Formula, Symmetry, Case, Theory, Remark, Result, measured
GeC3O8, C2, +2% uniaxial strain along [100], PBEsol, -, volume 9.0 Å³ per atom, -
Hg5Se4Te, I-4m2, -1% uniaxial strain along [001], Stillinger-Weber (force field), without LO-TO splitting, top optical phonon 214 cm⁻¹, -
Rb2PbCdF6, P4/mmm, -, PBEsol, -, density 5.137 g/cm³; mean distance to the nearest neighbour 2.420 Å; lattice constant a 4.628 Å; lattice constant c 9.125 Å; mean distance from the F site to its first shell of neighbours 2.278 Å, -
In2GaAlO6, P-6m2, +3.6% isotropic strain within the (0001) plane, PBEsol, -, lattice constant a 3.412 Å; lattice constant c 11.58 Å; density 6.008 g/cm³; mean distance to the nearest neighbour 1.970 Å; shortest distance from In to its first shell of neighbours 2.210 Å; longest distance from In to its first shell of neighbours 2.212 Å, -
InGa3Al2N6, Cm, -, PET-OMat-S (machine-learned potential), -, volume 12.0 Å³ per atom, -
SnSi3, R3m, [0001] axis strained uniaxially by -1.5%, PBEsol0, doubtful: it includes the strain energy of another functional's geometry, energy relative to the unstrained cell 2.354 meV/atom, -
Ni2GaAs, Pmn2_1, -, r²SCAN, -, calculated band gap 0.00 eV, -
CaHfLi2Sn4, P4/mmm, -, PBEsol, -, volume 21.9 Å³ per atom, -
InGaS3, R32, "(0001) plane strained biaxially by +1.6%, remaining dimensions unchanged", vdW-DF-cx, -, calculated band gap 0.18 eV, unstrained InGaS3 (P61): band gap = 2.73 eV (imaging spectroscopic ellipsometry)
Fe2RuPb, Fm-3m, -, SevenNet-l3i5 (machine-learned potential), -, elastic constant C11 129.8 GPa; elastic constant C12 130.9 GPa; elastic constant C44 -61.48 GPa, -
LuTaO4, Cmmm, -, PBEsol, -, bulk modulus 195 GPa, -
WC, P6_3mc, -, PBE, -, volume 12.2 Å³ per atom, WC (P-6m2): volume = 10.38 Å³/atom (diffraction)
WNbSSe3, -, free-standing 2D crystal, PBE, doubtful, work function 5.37 eV, -
Mg3CuCl8, -, "free-standing 2D crystal, +1.6% in-plane biaxial strain", PBE, -, "density of states within about 0.2 eV of the Fermi level 0.367 states/eV per atom; spin polarisation near the Fermi level -98.32 %; largest spin moment on one atom 0.526 μB; energy relative to the unstrained cell 2.343 meV/atom; mean in-plane stress, positive in tension 0.719 N/m", -
SnSiO4, C2, +1.2% isotropic strain within the (010) plane, PBEsol, -, hole mass (harmonic mean over directions) 1.898 m_e, -
HfZrN2I2, -, free-standing 2D crystal, r²SCAN, doubtful, electron affinity 4.12 eV, -
BaCdAs2O7, P-1, +1.5% isotropic strain within the (001) plane, PBEsol, -, "energy relative to the unstrained cell 2.257 meV/atom; mean in-plane stress, positive in tension 1.774 GPa", -
Al4P3As, Amm2, -3.6% isotropic strain within the (001) plane, PBE, -, "energy relative to the unstrained cell 23.19 meV/atom; mean in-plane stress, positive in tension -4.984 GPa", -
ScGa2AlS6, R3, -, PET-MAD-S 1.6 (machine-learned potential), -, shear modulus (Hill average) 35.28 GPa; Young's modulus (Hill average) 93.91 GPa; elastic constant C11 149.4 GPa; elastic constant C12 74.28 GPa; elastic constant C13 59.22 GPa; elastic constant C33 149.4 GPa, -
W3Mo5N8, P-3m1, -, rSCAN, -, density of states within about 0.4 eV of the Fermi level 0.365 states/eV per atom, -
MnFePdNi5, P4/mmm, -, PBEsol, -, net moment 1.22 μB per atom, -
W2Nb2Se7Te, Pm, -1.5% isotropic strain within the (001) plane, PBE+D3(BJ), -, volume 20.5 Å³ per atom, -
WNbIr2O8, Pmmm, -, TPSS, -, density of states within about 0.4 eV of the Fermi level 0.304 states/eV per atom, -
ZrTi2MoN4, R3m, under +1.12% shear between [0001] and [1-100], r²SCAN, -, density of states within about 0.2 eV of the Fermi level 0.446 states/eV per atom, -